compound & space group & system & method & remark & result & measured \\
\hline
YCu3Al2 & Cmmm & - & r²SCAN & - & near-Fermi-level density of states (DOS, window half-width ≈ 0.4 eV) 0.374 states/eV per atom & - \\
Co3 Fe2 & R$\bar{3}$m & (0001) face, slab thickness = 8.1 Å & HSE06 & - & calculated E$_{gap}$ 0.00 eV & - \\
Bi4 Sc5 Sn1 & I4/m & Pb-on-Bi substitution, site fraction 1/12 & TASK & - & near-Fermi-level density of states (DOS, window half-width ≈ 0.4 eV) 0.307 states/eV per atom & - \\
Al1 Ga2 Rh4 Y1 & R$\bar{3}$m & neutral Rh vacancy defect (14-fold site), supercell size: 32 atoms & r²SCAN & - & mean radial shift ⟨Δr⟩ of the defect's first neighbours (negative if inward) -0.023 Å; maximum host-atom displacement 0.252 Å & - \\
Ag2Cu5 & R-3m & (11-20) surface, 5.3 Å film & PBEsol & - & near-Fermi-level density of states (DOS, window half-width ≈ 0.2 eV) 0.331 states/eV per atom & - \\
Mg2 Ru2 Sn1 & P4/mbm & (100) face, slab thickness = 6.6 Å & PBEsol+DMFT & - & calculated E$_{gap}$ 0.00 eV & - \\
Ba4 Br1 Cd4 Cl3 P4 & R3m & - & r2SCAN+D3(BJ) & - & calculated E$_{gap}$ 1.67 eV & - \\
B20 PtAl & - & Ru-on-Al substitution, site fraction 1/16 & r²SCAN & - & a-axis lattice constant 4.888 Å; mean dopant-site bond length (CN = 7) 2.715 Å; ΔV/V (per-atom volumes) 0.624 % & - \\
Pb3SnTe4 & R-3m & Sb substituting for Te (next to 3 Pb and 3 Sn), 1 in 16 & r²SCAN & - & substitutional energy 1.16 eV & - \\
Bi2 Ca1 Li4 & C2/m & - & HSE06 & - & calculated E$_{gap}$ 0.99 eV & - \\
O4 Sn1 V1 & I4$_{1}$md & (110) face, slab thickness = 13.9 Å & HSE03 & - & total magnetic moment per atom 0.17 Bohr magnetons per atom & - \\
V3Co7 & C2/m & - & PBEsol+DMFT & - & highest long-lived on-site d-electron moment in the paramagnetic (PM) phase 0.249 μ_B; largest instantaneous d-shell moment m$_{inst}$ 1.855 μ_B; quasiparticle mass enhancement 1.476 & - \\
HfTiMoCu & P4mm & (110) surface, 6.9 Å film & r²SCAN & - & mean NN distance 2.645 Å; vertical distance between the film's topmost and bottommost nuclei 4.692 Å; minimum distance between any two atoms 2.571 Å & - \\
Fe3 Ge1 & Fm$\bar{3}$m & Sb-on-Fe substitution (next to 8 Fe), site fraction 1/24 & PBEsol & - & substitutional energy 1.99 eV & - \\
CsGdTe4 & P4/nbm & (100) surface, 10.2 Å film & HISS & - & largest atomic spin magnetic moment 7.102 μ_B & - \\
V2Mo13 & P-1 & - & r2SCAN+SOC & - & near-Fermi-level density of states (DOS, window half-width ≈ 0.4 eV) 0.527 states/eV per atom & - \\
Be1 Mg1 Se2 & P3m1 & (11$\bar{2}$0) face, slab thickness = 11.6 Å & r²SCAN & - & EA 2.44 eV & - \\
O8 Sn1 Zr3 & P$\bar{4}$3m & Ga-on-Sn substitution, site fraction 1/4 & LDA & - & total spin moment per cell 1 μ_B; largest atomic spin magnetic moment 0.084 μ_B & - \\
La2BiO2 & I4/mmm & Nb substituting for La, 1 in 10 & HSE06 & doubtful: the run may have ended in a false, metastable or unconverged electronic or spin state & near-Fermi-level density of states (DOS, window half-width ≈ 0.4 eV) 0.237 states/eV per atom & - \\
Ga2Te5 & C2/m & - & HSE06+D3 & - & calculated E$_{gap}$ 0.87 eV & Ga2Te5 (I4/m): smallest direct gap = 1.36 eV (film, optical absorption corrected for scattering) \\
α-PbO2 & Pbcn & Cr substituting for Pb, 1 in 8 & HSE06 & doubtful: it includes the strain energy of another functional's geometry & substitutional energy -0.94 eV & - \\
Ag2 S5 Sr2 Zr1 & C2/m & (010) face, slab thickness = 3.9 Å & HISS & - & VBM depth below vacuum 6.83 eV & - \\
Ba1 Cu2 In1 & R$\bar{3}$m & neutral Cu vacancy defect, supercell size: 32 atoms & HSE06 & - & near-Fermi-level density of states (DOS, window half-width ≈ 0.4 eV) 0.459 states/eV per atom & - \\
C1 In2 Ni6 & Fm$\bar{3}$m & (111) face, slab thickness = 8.6 Å & PBEsol & - & near-Fermi-level density of states (DOS, window half-width ≈ 0.2 eV) 0.558 states/eV per atom & - \\